Calculated properties

Measurements on Cs2SnCl6 (Fm-3m) find a volume of 30.78 Å³/atom (diffraction). Calculations on vacancy-ordered double perovskite Cs2SnCl6 with r2SCAN meta-GGA yield an average volume per atom of 31.9 Å³ per atom.
With PET-OMAD-S (machine-learned potential), we obtain for LiCuS (F-43m) an average volume per atom of 13.7 Å³ per atom.
With GGA-PBE, we obtain for AgIn3 (P4/mmm) an average volume per atom of 24.3 Å³ per atom.
With GGA-PBEsol, we obtain for HfTi2N3 (P-3m1) (-1.5% uniaxial strain along [0001]) an average volume per atom of 10.0 Å³ per atom.
With r²SCAN+D3(BJ), we obtain for BaAlSi (P-6m2) (-1% biaxial strain in the (0001) plane) an average volume per atom of 27.2 Å³ per atom.
Calculations on BaCaTi2O6 (Pmm2) (+4.5% uniaxial strain along [010]) with GGA-PBE yield an average volume per atom of 12.9 Å³ per atom.
Calculations on Mo3SnS8 (P-6m2) (-0.5% biaxial strain in the (0001) plane) with r²SCAN+D3(BJ) yield an average volume per atom of 18.8 Å³ per atom.
With GFN1-xTB (tight binding), we obtain for HfTi3O8 (P-4m2) (+1% biaxial strain in the (100) plane) an average volume per atom of 10.8 Å³ per atom.
Calculations on GaAlN2 (P3m1) (-2.4% biaxial strain in the (0001) plane) with GGA-PBE yield an average volume per atom of 10.8 Å³ per atom.
Calculations on TaV7N8 (Fmm2) with PET-OMat-S (machine-learned potential) yield an average volume per atom of 8.9 Å³ per atom.
With rev-vdW-DF2, we obtain for LiAuTaCl6 (R3) an average volume per atom of 23.0 Å³ per atom.
Calculations on YRe2SiC (Cmcm) with GGA-PBEsol yield an average volume per atom of 15.3 Å³ per atom.
Experiment gives unstrained PtGe (Pnma) a volume of 16.08 Å³/atom (diffraction). With DFT-LDA, we obtain for orthorhombic PtGe (+1.5% biaxial strain in the (001) plane) an average volume per atom of 16.0 Å³ per atom.
Calculations on Si2GeSn (P3m1) with DFT-LDA yield an average volume per atom of 22.9 Å³ per atom.
Calculations on MgZn2HgSe4 (Pmm2) with r2SCAN meta-GGA yield an average volume per atom of 25.2 Å³ per atom.
With GGA-PBE, we obtain for Ca5ZnO6 (P-6m2) an average volume per atom of 15.9 Å³ per atom.